PBEsol gives Ba2YNbO6 (Fm-3m) (-1% biaxial strain in the (111) plane) a wavenumber of the lowest-lying optical phonon at the Brillouin zone centre (negative if imaginary) of -108.6 1/cm, a mean electronic dielectric constant ε$_∞$ of 4.883, a polarization-averaged long-wavelength refractive index of 2.210 and a n$_e$ − n$_o$ of 0.004.

PET-MAD-S 1.6 (machine-learned potential) gives SnSiGe8C2 (Cm) (-1.6% biaxial strain in the (010) plane) a strain energy per atom of 5.761 meV per atom and a direction-averaged in-plane stress σ$_{ip}$ (positive for tension) of -3.049 GPa.

r2SCAN predicts that NiAg (#166) (1.5 GPa) (remark: doubtful) has an electronic density of states near the Fermi level (within about 0.2 eV) of 0.877 states/eV per atom and a spin polarization near E$_F$ of -60.95 %.

MACE-MPA-0 (machine-learned potential) predicts that galena (PbS) (Fm-3m) (started as R3m) has a bulk modulus B of 50 GPa. In the lab, PbS (Fm-3m) shows a bulk modulus of 51 GPa (alpha, rock salt (B1), angle-dispersive powder XRD in DAC).

PBE gives β-SnF2 (P212121) a mean atomic volume of 19.8 Å3/atom. In the lab, it shows a volume of 18.11 Å³/atom (diffraction).

LDA predicts that ordered In$_{0.5}$Al$_{0.5}$P (#216) (remark: doubtful: it includes the strain energy of another functional's geometry) has a total-energy difference E − E(ordered P$\bar{4}$m2) of 13.43 meV per atom.

PBEsol gives Rb2TaNbO6 (Fm-3m) a wavenumber of the lowest-lying optical phonon at the Brillouin zone centre (negative if imaginary) of -164.1 1/cm, a mean electronic dielectric constant ε$_∞$ of 6.303, a polarization-averaged long-wavelength refractive index of 2.511 and a n$_e$ − n$_o$ of 0.000.

PBEsol gives pyrochlore lutetium titanate (2 GPa) an a of 9.946 Å, a ρ of 7.529 g/cm³, a mean NN distance of 1.999 Å, a shortest bond length from Ti to its first coordination sphere of 1.941 Å, a longest Ti bond length in the first coordination shell of 1.941 Å and a volume change of -0.924 %. In the lab, Lu2Ti2O7 (Fd-3m) at ambient pressure shows a = 10.011 Å and a density of 7290 kg/m³.

PBE+D3(BJ) predicts that ordered AlSe$_{0.5}$S$_{0.5}$ (#187) has a mean atomic volume of 23.0 Å3/atom.

r2SCAN predicts that MgCd3Te4 (Amm2) has a calculated band gap of 1.52 eV.

PBE+D3(BJ) predicts that rhombohedral antimony (R$\bar{3}$m starting geometry) has a ρ of 6.808 g/cm³, a mean NN distance of 2.936 Å, an a of 4.322 Å, a lattice constant c of 11.01 Å and a closest interatomic contact involving antimony of 2.936 Å. Measurements on it find a density of 6.69 g/cm³ (grey) and a = 4.307, c = 11.273 Å (rhombohedral, hexagonal axes).

PBEsol predicts that hexagonal Rb3Sb (P63/mmc) (-1.5% uniaxial strain along [1-100]) has an a of 6.229 Å, a lattice constant c of 11.15 Å, a ρ of 3.316 g/cm³, a mean NN distance of 3.649 Å, a shortest bond length from Rb to its first coordination sphere of 3.597 Å and a longest Rb bond length in the first coordination shell of 4.106 Å. As measured, unstrained Rb3Sb (P63/mmc) has a = 6.28, c = 11.18 Å (powder, X-ray diffraction). As measured, unstrained Rb3Sb (cubic) has a density of 3.64 g/cm³ (X-ray density).